Calculated properties

formula	symmetry	method	result	lab value
Ca2Na3O6U	C2/m	HSE06 hybrid DFT	magnitude of the largest U magnetic moment within atomic spheres 0.88 μ_B	-
Br9Cs3LaNa2	P-3m1	HSE06 hybrid DFT	magnitude of the largest Br magnetic moment within atomic spheres 0.27 μ_B	-
Ba2Cl2Cu3O4	I4/mmm	HSE06 hybrid DFT	magnitude of the largest Cu magnetic moment within atomic spheres 0.72 μ_B	ordered moment = 0.61 μB (for Cu, 5 K, neutron powder diffraction)
K2NpO2Br4	C2/m	HSE06 hybrid DFT	magnitude of the largest Np magnetic moment within atomic spheres 0.81 μ_B	-
Ba2LaFeO5	P21/c	HSE06 hybrid DFT	magnitude of the largest Fe magnetic moment within atomic spheres 3.75 μ_B; magnitude of the largest O magnetic moment within atomic spheres 0.18 μ_B	-
Cl5CsCuRb2	Ibam	HSE06 hybrid DFT	magnitude of the largest Cu magnetic moment within atomic spheres 0.69 μ_B	-
Br6MnNa2Rb	P1	HSE06 hybrid DFT	magnitude of the largest Mn magnetic moment within atomic spheres 3.96 μ_B	-
Cl2Cu3F6Ge	C2/m	HSE06 hybrid DFT	magnitude of the largest Cu magnetic moment within atomic spheres 0.58 μ_B	-